DFT results

Ca12Ni2Sn3 [I4/mmm] | r2SCAN meta-GGA | mean atomic volume 30 Å³/atom
SrBiF5 [C2/c] | DFT (PBE) | mean atomic volume 15 Å³/atom
SrTiTeO6 [P312] | r²SCANh | ΔHf -2.5 eV atom⁻¹
NiCr(CN2)2 [Pnnm] | r²SCAN+rVV10 | density 4.00 g/cm^3 | energy above the lowest-energy combination of other phases 110 meV atom⁻¹ | cohesive energy (E_coh) 5.55 eV atom⁻¹ | density of states at the Fermi level 0.17 per eV per atom
Rb3TiCl2F4 [P4/mmm] | r2SCAN meta-GGA | ΔHf -3.0 eV atom⁻¹
LaCrN2 [P4/nmm] | DFT (PBE) | net magnetization 0.0 μ_B/atom
Sc7Cu2Te2 [Imm2] | r2SCAN meta-GGA | elastic shear modulus 40 GPa | Young's modulus 102 GPa
YCu3Al4O12 [Im-3] | r2SCAN meta-GGA | mean atomic volume 9 Å³/atom
Hf3Ir2Pt7 [P4/mmm] | r2SCAN meta-GGA | bulk modulus B0 262 GPa
Cs2SrMgBi2 [P21/m] | r²SCAN+rVV10 | calculated energy band gap 1.1 eV
FeO(OH)·2H2O [P21] | r²SCAN+rVV10 | highest magnetic moment on any atom 3.48 Bohr magnetons | saturation magnetisation μ_0M_s 0.00 T | energetic preference for ferromagnetism over the lowest-lying alternative ordering -405 meV per magnetic atom
BiI3 [Pm-3m] | DFT (PBE) | ΔHf 0.3 eV atom⁻¹; vs observed: BiI3 (R-3): formation enthalpy -0.39 eV per atom (at 298 K)
BaPbAu2Cl4F2 [Cmm2] | r2SCAN meta-GGA | net magnetization 0.0 μ_B/atom
Cs4PtCO3 [Cm] | r²SCAN+rVV10 | net magnetization 0.0 μ_B/atom
Be2OF2 [P-6m2] | r2SCAN meta-GGA | net magnetization 0.0 μ_B/atom
Ti3Ta3Si2B [P-62m], NSP calculation | r2SCAN meta-GGA | density 9.22 g/cm^3 | cohesive energy (E_coh) 6.54 eV atom⁻¹ | density of states at the Fermi level 0.67 per eV per atom
BaGaSnH [P3m1] | r2SCAN meta-GGA | density 5.60 g/cm^3 | energy above the lowest-energy combination of other phases -14 meV atom⁻¹
iron antimonate (FeSbO4) [I41md] | r²SCAN+U | density 6.03 g/cm^3; vs observed: FeSbO4 (rutile, P42/mnm): density 6 g/cm³ (powder)
RbAs4O6F [P1] | rev-vdW-DF2 | calculated energy band gap 2.9 eV
CsLaI3 [P63/mmc] | HSE06 hybrid DFT | calculated energy band gap 0.0 eV
Si2(CN2)N2 [Aea2] | r²SCAN+rVV10 | calculated energy band gap 4.9 eV
cubic indium nitride | r2SCAN meta-GGA | ΔHf -0.1 eV atom⁻¹; vs observed: InN (P63mc): formation enthalpy -4.1 kcal/mol (298.15 K)
KCaBi [P-62m] | r2SCAN meta-GGA | net magnetization 0.0 μ_B/atom
ReO2I2 [P4/mmm] | r²SCAN+rVV10 | net magnetization 0.0 μ_B/atom